{"formula": "Ir₆NbZn₅", "sg": "No. 65", "xc": "DFT (r2SCAN)", "bulk resistivity times mean free path along the axis where the product is largest [×10⁻¹⁶ Ω m²]": 15.7}
{"formula": "SrNi2Ga2", "sg": "I4/mmm", "xc": "DFT (r2SCAN)", "average Bader charge of Sr [e]": 1.38, "average Bader charge of Ni [e]": -0.46, "average Bader charge of Ga [e]": -0.23}
{"formula": "ScInTeO6", "sg": "P312", "xc": "DFT (r2SCAN)", "volume per atom [Å^3/atom]": 12.1}
{"formula": "BaYB12", "sg": "Fm-3m", "xc": "DFT (r2SCAN)", "avg. Im ε_inter for λ from 800 to 2500 nm": 8.5}
{"formula": "MnO₆Rh₂", "sg": "No. 136", "xc": "r2SCAN+U", "spontaneous magnetization [T]": 0.13, "spin polarization at the Fermi level [%]": 21}
{"formula": "Ga₂In₉Sr₃", "sg": "No. 71", "xc": "DFT (r2SCAN)", "elastic modulus c44 [GPa]": 14.8, "elastic modulus c55 [GPa]": 20.8, "elastic modulus c66 [GPa]": 17.4}
{"formula": "Sc₄ZnZr", "sg": "No. 123", "xc": "DFT (r2SCAN)", "DOS(E_F) [per eV per atom]": 1.07}
{"formula": "GaIn₄Zr₅", "sg": "No. 123", "xc": "DFT (r2SCAN)", "ω_p [eV]": 4.47, "square root of the mean-square Fermi velocity [×10⁵ m/s]": 5.59, "resistivity–mean free path product (ρλ) [×10⁻¹⁶ Ω m²]": 14.3, "lowest free-carrier plasma energy [eV]": 2.42, "maximum plasma frequency [eV]": 5.20, "ρ_0λ along the best axis [×10⁻¹⁶ Ω m²]": 10.4}
{"formula": "CrGaRu₂", "sg": "No. 225", "xc": "DFT (r2SCAN)", "DOS(E_F) [per eV per atom]": 1.47}
{"formula": "Ge₂O₆Si", "sg": "No. 72", "xc": "DFT (r2SCAN)", "energy above the convex hull [meV/atom]": 76, "crystal binding energy relative to isolated atoms [eV/atom]": 5.42, "ρ [g/cc]": 3.30}
{"formula": "La6IrSb2", "sg": "P-62m", "xc": "r2SCAN+rVV10", "E_f [eV/atom]": -0.91}
{"formula": "LaPdPt", "sg": "No. 63", "xc": "DFT (r2SCAN)", "average Bader charge of La [e]": 1.55, "average Bader charge of Pd [e]": -0.67, "average Bader charge of Pt [e]": -0.88}
{"formula": "Ti4GaP", "sg": "P4/mcc", "xc": "DFT (r2SCAN)", "average Bader volume of Ti [Å^3]": 13.4, "average Bader volume of Ga [Å^3]": 19.9, "average Bader volume of P [Å^3]": 18.9}
{"formula": "Ge₂LaPdZn", "sg": "No. 119", "xc": "DFT (r2SCAN)", "magnitude of e²qQ/h at the Pd site [MHz]": 45.2, "highest-frequency Pd NQR line [MHz]": 13.6, "principal component of the electric field gradient at the zinc site [×10²¹ V/m²]": -1.91, "η_Q(Zn)": 0.00, "magnitude of e²qQ/h at the Zn site [MHz]": 5.64, "highest-frequency Zn NQR line [MHz]": 1.69}
{"formula": "dibasic lead sulfate", "sg": "No. 63", "xc": "r2SCAN+rVV10", "ΔE(VB1–VB2) [eV]": 0.00}
{"formula": "CaF₉K₃Ni₂", "sg": "No. 164", "xc": "hybrid DFT (HSE06)", "maximum absolute site-projected moment within Ni spheres [μ_B]": 1.75}
{"formula": "Au₂Y₄Zn", "sg": "No. 166", "xc": "DFT (r2SCAN)", "imaginary part of the dielectric constant due to interband transitions at 3 eV": 8.1, "imaginary part of the dielectric constant due to interband transitions at 5 eV": 5.7}
{"formula": "Ca₂La₂Rh", "sg": "No. 123", "xc": "DFT (r2SCAN)", "5d orbital population per La atom (occupied states)": 2.3, "normalized first moment of the occupied La 5d projected density of states about E_F [eV]": -1.49, "4f orbital population per La atom (occupied states)": 0.2, "normalized first moment of the occupied La 4f projected density of states about E_F [eV]": -1.92, "4d orbital population per Rh atom (occupied states)": 8.4, "normalized first moment of the occupied Rh 4d projected density of states about E_F [eV]": -2.86}
{"formula": "AsClCu₂O₄", "sg": "No. 11", "xc": "hybrid DFT (HSE06)", "calculated E_gap [eV]": 3.18}
{"formula": "β-Ge₂Hg₃K₂S₈", "xc": "r2SCAN + spin-orbit coupling", "energy separation of the spin-split valence bands [meV]": 9, "valence-band spin-splitting coefficient α [eV Å]": 0.15, "magnitude of the conduction-band spin splitting [meV]": 0.00, "k-linear conduction-band spin-splitting coefficient [eV Å]": 0.06}
{"formula": "MoSSb₂", "sg": "No. 12", "xc": "DFT (r2SCAN)", "volume per atom [Å^3/atom]": 24.4, "experimental value": "volume = 23.48 Å³/atom (diffraction)"}
{"formula": "Ba₁₁Nb₆S₂₈", "sg": "No. 1", "xc": "r2SCAN+rVV10", "5p orbital population per Ba atom (occupied states)": 6.0, "occupied Ba 5p band centre relative to the VBM [eV]": -12.55, "4d orbital population per Nb atom (occupied states)": 3.8, "3p orbital population per S atom (occupied states)": 4.8, "occupied S 3p band centre relative to the VBM [eV]": -2.40}
{"formula": "filled skutterudite As₁₂CeRu₄", "xc": "DFT (r2SCAN)", "elastic modulus c11 [GPa]": 269, "elastic modulus c12 [GPa]": 71.0, "elastic modulus c44 [GPa]": 83.0}
{"formula": "La5ScMg4", "sg": "P4/mmm", "xc": "DFT (r2SCAN)", "principal component of the electric field gradient at the scandium site [×10²¹ V/m²]": 1.64, "η_Q(Sc)": 0.00, "magnitude of e²qQ/h at the Sc site [MHz]": 8.70, "highest-frequency Sc NQR line [MHz]": 1.86}